Experiment gives LaN (Fm-3m) a volume of 18.30 Å³/atom (diffraction).
Q: What does PBE give for rock-salt LaN (space group Fm-3m)?
A: The cell volume per atom is 18.7 A^3/atom.

Q: What does PBEsol give for Ba2Pd4GaSn (space group Pmm2)?
A: The cell volume per atom is 24.0 A^3/atom.

As measured, Ta3N5 (Cmcm) has a volume of 12.73 Å³/atom (diffraction).
Task: estimate the r2SCAN result for orthorhombic Ta₃N₅.
Answer: cell volume per atom 12.8 A^3/atom

Experimentally, RbVF3 (Pm-3m) has a volume of 14.63 Å³/atom (diffraction).
Q: What does HSE06 give for RbVF₃ (space group P6₃/mmc, hexagonal)?
A: The cell volume per atom is 17.2 A^3/atom.

Q: What does r2SCAN give for Zr₃Te₄S (space group R3̄m, rhombohedral)?
A: The cell volume per atom is 28.2 A^3/atom.

Q: What does r²SCAN+U give for AlCrO₃ (space group C2/m, monoclinic)?
A: The cell volume per atom is 10.1 A^3/atom.

Task: estimate the r2SCAN result for TaNiPt₂ (space group I4/mmm, tetragonal).
Answer: cell volume per atom 14.5 A^3/atom

Q: What does r²SCAN+rVV10 give for RbAgBr₃ (space group Pm3̄m, cubic)?
A: The cell volume per atom is 30.3 A^3/atom.

Q: What does r2SCAN give for As₄O₄Cl₁₂ (space group P1̄, triclinic)?
A: The cell volume per atom is 25.1 A^3/atom.

Q: What does PBE give for NbRu₃Sn₂ (space group P3̄m1, trigonal)?
A: The cell volume per atom is 16.6 A^3/atom.

Task: estimate the r2SCAN result for LiAgSe (space group P4/nmm, tetragonal).
Answer: cell volume per atom 19.6 A^3/atom

Q: What does r²SCAN+rVV10 give for FeOCl·H₂O (space group P2₁, monoclinic)?
A: The cell volume per atom is 13.4 A^3/atom.

Q: What does r²SCAN+rVV10 give for (H₃O)KSO₄ (space group Cc, monoclinic)?
A: The cell volume per atom is 11.7 A^3/atom.

Task: estimate the r2SCAN result for SrSbAs₂ (space group C2/m, monoclinic).
Answer: cell volume per atom 27.9 A^3/atom

Q: What does r2SCAN give for Ca₂Sn (space group Pnma, orthorhombic)?
A: The cell volume per atom is 31.9 A^3/atom.

Task: estimate the PBE result for TbPt₂Zn (space group P6₃/mmc, hexagonal).
Answer: cell volume per atom 19.1 A^3/atom